YNiAl (P-62m): theory against experiment

Lattice constant c. Calculations give 3.968 Å with LAK, 3.868 Å with DFT-PBEsol, 3.94 Å with BEEF-vdW, 3.862 Å with PBE0, 3.884 Å with vdW-DF-cx, 3.748 Å with DFT (LDA), 3.918 Å with DFT-PBE, 3.849 Å with r2SCAN0, 3.861 Å with DFT-HSE06, 3.89 Å with B3LYP, 3.829 Å with HSEsol, 3.888 Å with revTPSS, 3.861 Å with BLYP and 3.894 Å with DFT-r2SCAN. Experiment gives 3.833 Å (single crystal, single-crystal X-ray diffraction), 3.845 Å (hexagonal ZrNiAl type, 300 K, powder XRD), 3.84 Å (ZrNiAl type) and 3.839 Å (polycrystal, powder X-ray diffraction).

Lattice constant a. Calculations give 6.876 Å with DFT-PBEsol, 6.909 Å with vdW-DF3-opt2, 6.828 Å with revPBE+D3, 7.087 Å with revPBE, 7.142 Å with BLYP, 6.962 Å with DFT-PBE, 6.979 Å with PBE0, 6.982 Å with DFT-HSE06, 6.965 Å with BEEF-vdW, 6.991 Å with LAK, 6.878 Å with DFT (LDA), 6.936 Å with DFT-r2SCAN, 6.977 Å with rVV10 and 6.997 Å with r2SCAN+D4. Measurements give 7.04 Å (ZrNiAl type) and 7.039 Å (single crystal, single-crystal X-ray diffraction).